When strontium yttrium ruthenate (space group C2/m) is calculated with r2SCAN meta-GGA, the maximum local spin moment is 2.092 μ_B and the median optical transition energy is 6.741 eV. When Sr2YRuO6 (P21/c) is measured, the ordered moment is 1.96 μB (powder, for Ru, neutron diffraction). When PuGe (space group Pnma) is calculated with HSE12, the computed energy gap is 0.0 eV. We ran mBEEF on the Cs-Rb-K-Bi compound Cs3RbK2Bi2 (space group #156) and found that its computed energy gap is 0.4 eV. When Nb3Mo5 (space group Imm2) is calculated with HISS, the atomic volume is 16 Å³ per atom. When Rb2UO4 (space group I4/mmm) is calculated with DFT (PBEsol), the atomic volume is 19 Å³ per atom. We ran DFT-LDA on MgSc2Fe (space group P4/mmm) (remark: doubtful: differences from other cells or methods may come from unequal k-meshes, smearings or other settings) and found that its elastic stiffness coefficient c$_{44}$ is 45.26 GPa. When ordered GaP$_{0.25}$As$_{0.75}$ (space group Amm2) is calculated with r2SCAN meta-GGA, the CBM effective mass is 0.08 m_0. As measured, GaP0.25As0.75 (alloy, F-43m) has an electron mass of 0.15 m_e (5.7e+18 carriers per cm³, 300 K, n-type, reflectivity and Faraday rotation). We ran HSE06 hybrid DFT on Mg$_{2}$Mn$_{2}$S$_{3}$Se (space group Cm) (+2% uniaxial strain parallel to [001]) and found that its maximum local spin moment is 4.476 μ_B, its E(ε) − E(0) is 1.987 meV atom⁻¹ and its uniaxial stress (tension positive) is 1.314 GPa. When Cs$_{6}$TaNbSe$_{8}$ (space group P$\bar{4}$3m) is calculated with DFT (PBEsol), the CBM effective mass is 0.87 m_0. We ran DFT (PBEsol) on CoCuAuNi$_{2}$ (space group P4mm) (biaxial ε$_{∥}$ = +0.8%, (001) plane) and found that its strain perpendicular to the (001) plane is -1.364 %. When K$_{2}$NaUBr$_{6}$ (space group Fm$\bar{3}$m) is calculated with DFT (PBEsol) (remark: without LO-TO splitting), the top zone-centre optical mode is 190 cm⁻¹. We ran MS-PBEl on Cd$_{2}$Al$_{2}$Te$_{4}$Se (space group P$\bar{3}$m1) and found that its CBM effective mass is 0.31 m_0. When W6PtAl (space group Pm-3) is calculated with r2SCAN+rVV10 (remark: doubtful: it includes the strain energy of another functional's geometry), the E$_{form}$ is -0.1 eV per atom. When LaFe$_{2}$Ga (space group P6$_{3}$/mmc) is calculated with DFT (PBEsol) (remark: doubtful), the lattice constant c is 9.737 angstrom. When Ti$_{3}$Pd$_{2}$Ni$_{2}$P$_{4}$ (space group Pm) (using the Zr$_{3}$Pd$_{2}$Ni$_{2}$P$_{4}$ cell parameters) is calculated with SCAN+rVV10, the electronic density of states near the Fermi level (within about 0.4 eV) is 0.453 states/eV per atom. When HfTiIr$_{2}$Co$_{2}$Ga$_{2}$ (space group P$\bar{4}$m2) is calculated with DFT-LDA (remark: doubtful: it relaxed to a cell whose proportions differ from the given one's by over 8%), the net spin moment is 0.0 μB per atom.